Calculated properties

We ran HISS on Cd3Y (No. 225) and found that its theoretical Eg is 0.0 eV.
When Co4Rh (No. 87) is calculated with PET-OMat-S (machine-learned potential), the compression modulus is 142 GPa.
When Cs2NiRhS4 (No. 10) (3 + 3 superlattice) is calculated with HISS, the net spin moment is 0.1 μB per atom.
We ran HSEsol on α-ditantalum carbide (No. 164) and found that its DOS near EF (about ±0.4 eV) is 0.199 states/eV per atom, its modulus of rigidity (Hill average) is 158.9 GPa, its polycrystalline Young's modulus (Hill) is 403.2 GPa, its second-order elastic constant C11 is 525.7 GPa, its second-order elastic constant C12 is 192.0 GPa and its second-order elastic constant C13 is 154.6 GPa.
We ran rMS-RPBEl on TaNbSe2S2 (Cm) (1 + 1 superlattice) and found that its theoretical Eg is 0.0 eV.
When ordered In0.5Ga0.25Al0.25Sb (No. 8) is calculated with r²SCAN, the ΔEf is -0.2 eV/atom.
We ran LAK on lead zirconium oxide (No. 38) and found that its effective mass of electrons is 0.36 m_e.
We ran SevenNet-l3i5 (machine-learned potential) on YNi2In (Pmma) and found that its compression modulus is 87 GPa.
We ran GGA-PBEsol on BGaMn (No. 12) and found that its ΔEf is -0.2 eV/atom.
When Rb6Se5Te (No. 157) is calculated with DFT-LDA, the median photon energy of the optical transitions is 5.280 eV.
When Cd4CoCu3 (No. 123) is calculated with r²SCAN, the net spin moment is 0.2 μB per atom.
We ran rev-vdW-DF2 on MnSSe (No. 164) (4 + 4 superlattice) and found that its ΔEf is -0.6 eV/atom.
We ran r²SCAN on AuCs2CuSeTe (No. 12) (2 + 2 superlattice) and found that its effective mass of electrons is 0.36 m_e.
We ran GGA-PBEsol on CrCu6Hf (No. 123) (1 + 1 superlattice) (remark: doubtful) and found that its net spin moment is 0.6 μB per atom.
When Ge2LaPt (No. 63) is calculated with mBEEF, the DOS near EF (about ±0.4 eV) is 0.371 states/eV per atom.
We ran SevenNet-l3i5 (machine-learned potential) on Ga2LaMn2Sm (No. 99) (1 + 1 superlattice) and found that its modulus of rigidity (Hill average) is 14.52 GPa, its polycrystalline Young's modulus (Hill) is 39.26 GPa, its highest Γ-point phonon frequency of the simulation cell is 203.3 cm^-1, its Poisson's ratio νH in the Hill approximation is 0.352, its longitudinal sound speed in the polycrystalline material is 3.062 km s⁻¹ and its transverse sound velocity vt of the polycrystalline aggregate is 1.463 km s⁻¹.
We ran r2SCAN+D3(BJ) on AgPO2 (Pm) and found that its ΔEf is -1.2 eV/atom.
When VCrB2 (C2/m) (2 + 2 superlattice) is calculated with BEEF-vdW (remark: doubtful: it includes the strain energy of another functional's geometry), the ΔEf is -0.7 eV/atom.
We ran DFT-LDA on Ta3Nb3Pt2 (R32) (1 + 1 superlattice) and found that its DOS near EF (about ±0.4 eV) is 1.039 states/eV per atom.
When S2Se2VZn2 (No. 81) (2 + 2 superlattice) is calculated with optPBE-vdW (remark: doubtful: it includes the strain energy of another functional's geometry), the ΔEf is -0.7 eV/atom.
When FeNi4Pd (No. 164) (2 + 2 superlattice) is calculated with PBEsol+SOC, the DOS near EF (about ±0.4 eV) is 1.331 states/eV per atom, the largest atomic spin magnetic moment is 2.522 μB and the largest single-atom μ_orb (magnitude) is 0.064 μB.
When Y6Ga2CN (P4/mmm) (2 + 2 superlattice) is calculated with r²SCAN, the average volume per atom is 22 Å³/atom.
When IrRhV2 (No. 65) (2 + 2 superlattice) is calculated with PET-OMat-S (machine-learned potential), the average volume per atom is 14 Å³/atom.
When Au6CuIn2Pd (No. 156) (1 + 1 superlattice) is calculated with GGA-PBEsol, the DOS near EF (about ±0.4 eV) is 0.355 states/eV per atom.
We ran LAK on ordered CsPbAs0.5P0.5 (No. 160) (1 + 1 superlattice) and found that its average volume per atom is 39 Å³/atom.
We ran GGA-PBEsol on AgAlBrGaS3 (No. 6) (2 + 2 superlattice) and found that its average volume per atom is 23 Å³/atom.
When nickel is calculated with LDA (VWN), the DOS near EF (about ±0.4 eV) is 1.543 states/eV per atom, the spin polarization around the Fermi energy is -64.72 % and the largest atomic spin magnetic moment is 0.660 μB. Experimentally, it has an ordered moment of 0.62 μB (for Ni, neutron scattering).
When TiNbMoRu4Ag (P4mm) (2 + 2 superlattice) is calculated with GGA-PBEsol, the ΔEf is -0.1 eV/atom.
When AlGaLaPd (No. 38) (1 + 1 superlattice) is calculated with r²SCAN, the theoretical density is 6.587 g/cc, the mean nearest-neighbour (NN) spacing is 2.724 angstrom, the a-axis lattice constant is 4.328 angstrom, the cell length b is 4.420 angstrom, the lattice parameter c is 18.03 angstrom and the average bond length from Ga to its 3 closest atoms is 2.548 angstrom.
We ran PET-OMat-S (machine-learned potential) on AlCoFeMnSc2 (No. 10) (2 + 2 superlattice) and found that its average volume per atom is 15 Å³/atom.
When AgCoCu4Ta2 (No. 25) (1 + 1 superlattice) is calculated with EAM (force field) (remark: doubtful: it relaxed to a cell whose proportions differ from the given one's by over 8%), the average volume per atom is 13 Å³/atom.
When Y3Ru2Zn (P4/mmm) is calculated with PET-OMAD-S (machine-learned potential), the second-order elastic constant C44 is 35.41 GPa, the Poisson's ratio νH in the Hill approximation is 0.304, the longitudinal sound speed in the polycrystalline material is 4.375 km s⁻¹, the transverse sound velocity vt of the polycrystalline aggregate is 2.320 km s⁻¹ and the Debye temperature from elastic constants is 284.6 K.